As measured, RhGa3 (Cmc21) has a volume of 15.56 Å³/atom (diffraction). Calculations on RhGa3 (P4_2/mnm) with MS2 yield a volume of 17.1 Å³/atom.
As measured, FeCr2O4 (Fd-3m) has a volume of 10.50 Å³/atom (diffraction). With optB86b-vdW, we obtain for FeCr2O4 (Fd-3m) a volume of 10.3 Å³/atom.
Calculations on spinel ZnGa2O4 (Fd-3m) with HSE06+D3 yield a volume of 10.1 Å³/atom.
Experiment gives Na2O (Fm-3m) a volume of 14.25 Å³/atom (diffraction). With RPBE, we obtain for antifluorite Na2O a volume of 15.4 Å³/atom.
Calculations on Ni2ZrAl (Fm-3m) with PBE yield a volume of 14.4 Å³/atom.
Calculations on Ni3Sn-type LaAl3 (P63/mmc) with r2SCAN+D3 yield a volume of 22.0 Å³/atom.
Experimentally, TaPt3 (P21/m) has a volume of 15.35 Å³/atom (diffraction). With optB86b-vdW, we obtain for TaPt3 (P21/m) a volume of 15.7 Å³/atom.
As measured, GdAg2 (I4/mmm) has a volume of 21.84 Å³/atom (diffraction). With LDA, we obtain for GdAg2 (I4/mmm) a volume of 20.2 Å³/atom.
In experiments on CrSi2 (P6222), the volume is 12.02 Å³/atom (diffraction). Calculations on C40 CrSi2 with r2SCAN yield a volume of 11.6 Å³/atom.
Measurements on Ca5(BO3)3F (Cm) find a volume of 12.59 Å³/atom (diffraction). Calculations on Ca5(BO3)3F (Cm) with HSE06 yield a volume of 12.6 Å³/atom.
As measured, LaNi5 (P6/mmm) has a volume of 14.42 Å³/atom (diffraction). Calculations on CaCu5-type LaNi5 (P6/mmm) with PBE yield a volume of 14.4 Å³/atom.
In experiments on CuP2 (P21/c), the volume is 16.14 Å³/atom (diffraction). With revPBE+D3, we obtain for CuP2 (P2_1/c) a volume of 15.1 Å³/atom.
Experiment gives MnSO4 (Cmcm) a volume of 12.09 Å³/atom (diffraction). Calculations on α-MnSO4 with BEEF-vdW yield a volume of 12.7 Å³/atom.
Experiment gives Na2In2GeS6 (Cc) a volume of 25.07 Å³/atom (293 K, diffraction). Calculations on Na2In2GeS6 (Cc) with optB88-vdW yield a volume of 25.5 Å³/atom.
With r2SCAN+D3, we obtain for PrPt (Pnma) a volume of 24.2 Å³/atom.
Experiment gives CuFe2S3 (Pnma) a volume of 18.68 Å³/atom (diffraction). With PBEsol, we obtain for cubanite (CuFe2S3) (Pnma) (remark: it relaxed far from the starting structure) a volume of 14.8 Å³/atom.